Simulation summary

Li$_{4}$Sr$_{4}$As$_{3}$P (No. 6), under 3 GPa / HSE / lattice constant a 7.443 Å / lattice constant b 4.420 Å / lattice constant c 7.777 Å / density 4.115 g/cm³ / mean distance to the nearest neighbour 2.754 Å / shortest distance from As to its first shell of neighbours 2.613 Å
Ge$_{8}$SiC$_{7}$ (No. 156), under 1 GPa / r2SCAN+rVV10 / lattice constant a 2.912 Å / lattice constant c 29.21 Å / density 5.365 g/cm³ / mean distance to the nearest neighbour 1.889 Å / shortest distance from Si to its first shell of neighbours 1.829 Å / longest distance from Si to its first shell of neighbours 1.829 Å
xenon (Xe) (No. 194) / HSE06+D3 / lattice constant a 4.675 Å / lattice constant c 7.642 Å / density 3.015 g/cm³ / mean distance to the nearest neighbour 4.675 Å / shortest distance from Xe to its first shell of neighbours 4.675 Å / longest distance from Xe to its first shell of neighbours 4.678 Å; vs measured: Xe (P63/mmc): a = 4.34 Å (film, 26 K); Xe (fcc, Fm-3m): density 3.784 g/cm³ (4 K)
CeCoNiAs$_{2}$ (No. 129), -3.6% [110] uniaxial strain / r²SCAN / lattice constant a 4.127 Å / lattice constant c 9.270 Å / density 8.582 g/cm³ / mean distance to the nearest neighbour 2.485 Å / shortest distance from Ce to its first shell of neighbours 3.039 Å / longest distance from Ce to its first shell of neighbours 3.548 Å
Rb$_{2}$KAu$_{3}$Bi$_{2}$ (No. 166) / r²SCAN / lattice constant a 6.485 Å / lattice constant c 22.26 Å / density 7.488 g/cm³ / mean distance to the nearest neighbour 3.114 Å
Ni$_{6}$ZnIn (No. 187), moments aligned ferromagnetically / r²SCAN / lattice constant a 5.166 Å / lattice constant c 4.131 Å / density 9.258 g/cm³ / mean distance to the nearest neighbour 2.495 Å
IrN2 (P21/c) / HSE / lattice constant a 4.817 Å / lattice constant b 4.885 Å / lattice constant c 4.858 Å / density 13.45 g/cm³ / mean distance to the nearest neighbour 1.620 Å / β of the conventional cell 107.9 °
Sr$_{2}$ZnPBi (No. 36), under 4 GPa / r²SCAN / lattice constant a 4.361 Å / lattice constant b 15.88 Å / lattice constant c 7.756 Å / density 5.942 g/cm³ / mean distance to the nearest neighbour 2.742 Å
MgZnSn$_{2}$P$_{4}$O$_{16}$ (No. 12), +1.5% isotropic strain within the (001) plane / r²SCAN / lattice constant a 15.34 Å / lattice constant b 5.354 Å / lattice constant c 7.870 Å / density 4.173 g/cm³ / mean distance to the nearest neighbour 1.605 Å / shortest distance from O to its first shell of neighbours 1.486 Å
NbCrN (No. 129), +1% [110] uniaxial strain / r²SCAN / lattice constant a 3.019 Å / lattice constant c 7.342 Å / density 7.887 g/cm³ / mean distance to the nearest neighbour 2.075 Å / shortest distance from Nb to its first shell of neighbours 2.143 Å / longest distance from Nb to its first shell of neighbours 2.319 Å; vs measured: unstrained NbCrN (P4/nmm): a = 3.029, c = 7.36 Å (powder X-ray diffraction)
V$_{8}$Ta (No. 139) / r²SCAN / lattice constant a 9.093 Å / lattice constant c 3.022 Å / density 7.821 g/cm³ / mean distance to the nearest neighbour 2.534 Å / shortest distance from Ta to its first shell of neighbours 2.707 Å / longest distance from Ta to its first shell of neighbours 3.078 Å
Cd$_{4}$ZnS$_{5}$ (No. 160) / r²SCAN / lattice constant a 4.081 Å / lattice constant c 50.41 Å / density 4.627 g/cm³ / mean distance to the nearest neighbour 2.480 Å